DFT results

When tetragonal magnesium hexafluorozirconate (P4_2/m) is calculated with r2SCAN, the D_calc is 4.29 g/cm³ and the E_coh per atom is 5.52 eV atom⁻¹.
When hexagonal mercury selenide (P6_422) is calculated with PBE, the volume per atom is 27.3 Å³ per atom. Measurements on HgSe (F-43m) find a volume of 28.07 Å³/atom (diffraction).
We ran a study of an altermagnet's splitting in HSE06 (with r²SCAN's k-mesh correction) on CsFeSeF (Ima2) and found that its mean altermagnetic spin-splitting energy calculated with the HSE06 hybrid functional is 0.023 eV.
When hexagonal Ca-Pd-Zn compound CaPd2Zn3 (P6/mmm) is calculated with r2SCAN, the net magnetic moment μ is 0.00 μ_B/atom.